Computed values

DFT (r2SCAN) gives Nb₄VRu intermetallic (space group P4/mmm, #123) a V/N of 16.5 Å3/atom.
DFT (r2SCAN) predicts that Sc6IrPd5 (space group Cmmm) has a V/N of 17.6 Å3/atom.
DFT (r2SCAN) predicts that Y₂RhPt intermetallic (space group Pmc2₁, #26) has a V/N of 21.6 Å3/atom.
DFT (r2SCAN) predicts that RuRh₂Zn intermetallic (space group P4/mmm, #123) has a V/N of 13.5 Å3/atom.
DFT (r2SCAN) predicts that the sodium barium osmium oxide NaBa₃Os₂O₉ (space group P6₃/mmc, #194) has a V/N of 14.3 Å3/atom. Measurements on NaBa3Os2O9 (P63/mmc) find a volume of 14.35 Å³/atom (293 K, diffraction).
DFT (r2SCAN) gives the titanium chromium boride Ti₃CrB₄ (space group Pm, #6) a V/N of 9.9 Å3/atom.
r2SCAN+rVV10 gives Ba₆AsTe₂Br₃ (space group C2/m, #12) a V/N of 38.5 Å3/atom.
r2SCAN+rVV10 predicts that BaPdBi intermetallic (space group P6̄m2, #187) has a V/N of 31.1 Å3/atom.
DFT (r2SCAN) predicts that Rh₂CoAl intermetallic (space group P4/mmm, #123) has a V/N of 13.0 Å3/atom.
DFT (r2SCAN) predicts that the yttrium magnesium neptunium oxide YMgNpO₆ (space group P3̄1c, #163) has a V/N of 13.2 Å3/atom.
DFT (r2SCAN) gives Ti5Ru6Sn (space group Immm) a V/N of 14.7 Å3/atom.
DFT (r2SCAN) gives ScCoGe2 (space group Pbam) a V/N of 15.2 Å3/atom. Measurements on it find a volume of 15.38 Å³/atom (diffraction).
DFT (r2SCAN) gives Hf₃MnRu₄ intermetallic (space group P4/mmm, #123) a V/N of 16.1 Å3/atom.
DFT (r2SCAN) predicts that ScZr₂ intermetallic (space group Cmcm, #63) has a V/N of 23.7 Å3/atom.
DFT (r2SCAN) gives full-Heusler TiMnRh₂ a V/N of 14.3 Å3/atom.
DFT (r2SCAN) predicts that MgNi₂In intermetallic (space group P4/mmm, #123) has a V/N of 14.4 Å3/atom.
r2SCAN+rVV10 predicts that K₄Au₂IBr (space group P2/m, #10) has a V/N of 37.4 Å3/atom.
DFT (r2SCAN) gives ScCoAl intermetallic (space group Amm2, #38) a V/N of 15.6 Å3/atom.
DFT (r2SCAN) gives Nb12RuAu3 (space group Pmmm) a V/N of 17.6 Å3/atom.
DFT (r2SCAN) predicts that Nd₅Ni₆In₁₁ intermetallic (space group Cmmm, #65) has a V/N of 21.2 Å3/atom.
DFT (r2SCAN) gives Ca3Pd2Si4 (space group C2/m) a V/N of 19.8 Å3/atom.
r2SCAN+rVV10 predicts that C₁₄H₁₂ClIN₂O₃ (space group P1̄, #2) has a V/N of 10.8 Å3/atom.
DFT (r2SCAN) predicts that the zirconium rhenium nitride Zr₄Re₂N (space group Fd3̄m, #227) has a V/N of 17.1 Å3/atom.
DFT (r2SCAN) predicts that the aluminum sulfide Al₂S₃ (space group Fddd, #70) has a V/N of 17.9 Å3/atom.
DFT (r2SCAN) predicts that Na₂S₂O₅ (space group P2₁/c, #14) has a V/N of 14.9 Å3/atom. When it is measured, the volume is 14.71 Å³/atom (153 K, diffraction).
DFT (r2SCAN) gives the lanthanum nickel antimonide La₁₂Ni₆Sb (space group Im3̄, #204) a V/N of 28.3 Å3/atom.
DFT (r2SCAN) gives Hf6InSn (space group Pm-3) a V/N of 21.6 Å3/atom.
DFT (r2SCAN) predicts that the iron selenide Fe₃Se₈ (space group R3̄, #148) has a V/N of 20.9 Å3/atom.
DFT (r2SCAN) predicts that Ta₂VSn intermetallic (space group Ama2, #40) has a V/N of 17.6 Å3/atom.
r2SCAN+rVV10 predicts that the potassium lithium silver chloride KLiAg₂Cl₆ (space group P1, #1) has a V/N of 24.4 Å3/atom.
r2SCAN+rVV10 predicts that C₁₂H₈Br₂GeN₂ (space group C2/c, #15) has a V/N of 11.7 Å3/atom.
DFT (r2SCAN) predicts that Ca₂AgGa intermetallic (space group Fm3̄m, #225) has a V/N of 24.7 Å3/atom.